Compound	Symmetry	Case	Functional	Result	measured
AgCo2	#164	-	PET-OMat-S (machine-learned potential)	min. optical phonon freq. at Γ (imag. as negative) 71.77 cm-1	-
HfMoSe3Te	P3m1	+1.12% shear strain between [11-20] and [0001]	optB88-vdW	near-Fermi-level density of states (DOS, window half-width ≈ 0.2 eV) 0.308 states/eV per atom; strain energy per atom 0.046 meV/atom; σ_shear 0.076 GPa	-
InGaSTe	Pm	+0.8% biaxial strain in the (001) plane	HSE06@PBE	calculated VBM–CBM gap 1.49 eV	-
C5Si4Sn	#156	+1.5% biaxial strain in (11-20), no Poisson relaxation	DFT-PBE	mean NN distance 1.930 Å; shortest Sn–X distance (X in the first shell) 2.084 Å; longest Sn–X distance (X = first-shell neighbor) 2.252 Å	-
CdInO4Sc	#160	-	DFT-r2SCAN	cell parameter a 3.458 Å; unit cell dimension c 27.83 Å; crystallographic density D_x 5.810 g/cm^3; mean NN distance 2.111 Å	-
CrNi3O8Zn3	#12	-	PBE+U	heat of formation -1.53 eV/atom	-
vacancy-ordered double perovskite Rb2WCl6	Fm-3m	-	PET-MAD-S 1.6 (machine-learned potential)	polycrystalline longitudinal sound velocity 2.397 km/s; polycrystalline shear wave velocity 1.212 km/s; Debye characteristic temperature from elastic data 134.9 K	-
Al2GaN3	#156	+1% biaxial strain in (0001), no Poisson relaxation	DFT-PBE	calculated smallest direct gap 2.966 eV	Al2GaN3 (alloy, P63mc): band gap = 4.87 eV (film, optical transmittance and reflectance)
Pd4Si3V2	#38	-	DFT-PBE	near-Fermi-level density of states (DOS, window half-width ≈ 0.2 eV) 0.532 states/eV per atom	-
CCd2OSr	#156	-	SevenNet-l3i5 (machine-learned potential)	C11 82.12 GPa; C12 68.55 GPa; C13 37.42 GPa; C33 90.79 GPa; C44 -47.62 GPa	-
GeS2	-	freestanding sheet, uniaxial strain of -1.5% in the sheet plane, transverse to the shortest primitive vector	MACE-MPA-0 (machine-learned potential)	strain energy per atom 1.776 meV/atom; σ_2D (uniaxial, tensile positive) -0.942 N/m	-
Co4HfNbSi4	#65	biaxial ε_∥ = +2.4%, (010) plane	DFT (LDA)	V/N 12.8 A^3/atom	-